Simulation summary

Task: estimate the PBE result for high quartz (SiO2).
Answer: calculated band gap 6.10 eV
Experiment gives SiO2 (phase not stated) a band gap of 9.0 eV (300 K).

Q: What does LDA give for ordered Mg0.5Zn0.5O in P3m1, trigonal (P3m1 order with 12% unlike pairs)?
A: The calculated band gap is 1.26 eV.
Experiment gives Mg0.5Zn0.5O (alloy, P63mc) a band gap of 4.5 eV (film).

Task: estimate the vdW-DF2 result for MnFeCoPd in P4mm, tetragonal.
Answer: calculated band gap 0.00 eV

Task: estimate the HSE06@PBE result for InGa2AlO6 in Cm (-1.6% biaxial strain in the (001) plane).
Answer: calculated band gap 4.15 eV